DFT results

Q: What does HSE06 give for hexagonal GaBN2 (space group P-6m2, #187)?
A: The computed band gap is 3.41 eV.

Q: What does MACE-MPA-0+D3(BJ) (machine-learned potential) give for AgO4I (space group I-42m) (-0.5% biaxial strain in the (001) plane) (remark: doubtful: it relaxed to a cell whose proportions differ from the given one's by over 8%)?
A: The V/N is 16.6 Å3/atom.
When unstrained AgO4I (I41/a) is measured, the volume is 14.51 Å³/atom (diffraction).

Q: What does PBE0@PBE give for rock-salt lithium fluoride (at 5 GPa)?
A: The computed band gap is 13.04 eV.
In experiments on LiF (Fm-3m) at ambient pressure, the band gap is 13.6 eV (direct, at zone centre).

Task: estimate the optB88-vdW result for hexagonal MoVSe4 (space group P-6m2, #187).
Answer: V/N 21.2 Å3/atom

Q: What does PBE give for WO3 (space group Cmcm)?
A: The E_form is -2.17 eV/atom.
As measured, WO3 (P21/c) has a formation enthalpy of -842.9 kJ/mol.

Q: What does r2SCAN give for cubic silicon (Si) (space group Pm-3m, #221) (at 2.5 GPa)?
A: The D(E) averaged from about 0.2 eV below to about 0.2 eV above EF is 0.392 states/eV per atom and the avg. Fermi velocity vF is 13.67 10⁵ m/s.

Q: What does PBE give for hexagonal Be2AlN2Cl (space group P-6m2, #187)?
A: The E_form is -0.80 eV/atom.

Q: What does MACE-MPA-0 (machine-learned potential) give for rhombohedral cadmium metasilicate (CdSiO3) (space group R-3, #148) (at 2 GPa)?
A: The enthalpy difference with respect to the Pmn21 structure is -110.9 meV per atom.